DFT results

Compound, Space group, System, Functional, Result, measured
Nb2VAu, Ama2, -, SevenNet-0 (machine-learned potential), formation energy -0.02 eV per atom, -
tetragonal Ba3In2O6, "I4/mmm, tetragonal", +2% uniaxial strain along [110], HSE06, calculated band gap 2.03 eV, "unstrained Ba3In2O6 (tetragonal, I4/mmm): band gap = 2.8 eV (powder)"